We ran PBEsol on LiLuSiCO6 in No. 146 and found that its cell volume per atom is 11.4 Å³ per atom.

We ran PBEsol on Ir3RhP4S4 in No. 146 and found that its cell volume per atom is 14.9 Å³ per atom.

We ran MACE-MPA-0 (machine-learned potential) on intermetallic CaZrCo2 in No. 123 and found that its ΔE_f is -0.03 eV/atom.

We ran PBEsol on Cs2Li2Cd2Te3Se in C2 and found that its calculated minimum direct band gap is 1.540 eV.

We ran mBEEF on intermetallic LaZnAuAg in No. 160 and found that its ΔE_f is -0.49 eV/atom.

When the potassium rubidium platinum hydride KRb3Pt2H4 in No. 115 is calculated with HSE06, the calculated bandgap energy is 2.76 eV.

We ran PBEsol on Ag2HSeI in No. 11 (at the lattice parameters of K2HSeI) (remark: without LO-TO splitting) and found that its top zone-centre optical mode is 2220 cm-1.

We ran HSE06 on MgZr3Au2NiAl2 in No. 38 and found that its cell volume per atom is 18.1 Å³ per atom.

When Ga4SiGe3Te4 in No. 8 is calculated with rVV10, the cell volume per atom is 28.7 Å³ per atom.

We ran vdW-DF-cx on the potassium silver fluoride KAgF2 in No. 194 (ε_biax = +3% in the (11-20) plane) and found that its energy relative to the unstrained structure is 5.524 meV per atom and its avg. in-plane stress (+ = tension) is 1.799 GPa.

When SiH3I in No. 31 is calculated with r2SCAN+D3(BJ), the cell volume per atom is 19.8 Å³ per atom. Measurements on SiH3I (P21/c) find a volume of 19.59 Å³/atom (diffraction).

We ran LDA on NbNiPt in C2/c (+1.5% biaxial strain in the (001) plane) and found that its density of states within about 0.2 eV of the Fermi energy is 0.718 states/eV per atom.

When intermetallic Hg2Ag3 in No. 12 (at the lattice parameters of Au2Ag3) is calculated with MACE-MPA-0 (machine-learned potential) (remark: without LO-TO splitting), the top zone-centre optical mode is 145 cm-1.

When TaNO in No. 109 is calculated with r2SCAN, the ΔE_f is -2.10 eV/atom.

We ran WC on copper gallium disulfide in No. 115 (at the lattice parameters of CuGaSe2) and found that its calculated bandgap energy is 0.00 eV. When unstrained CuGaS2 (I-42d) is measured, the band gap is 2.35 eV (powder, 295 K, diffuse reflectance).

When the magnesium cadmium zinc sulfide MgCdZn2S4 in No. 8 ((001)-plane biaxial strain: +2.4%, cell clamped out of plane) is calculated with r2SCAN+SOC, the energy relative to the unstrained structure is 11.25 meV per atom and the avg. in-plane stress (+ = tension) is 3.302 GPa.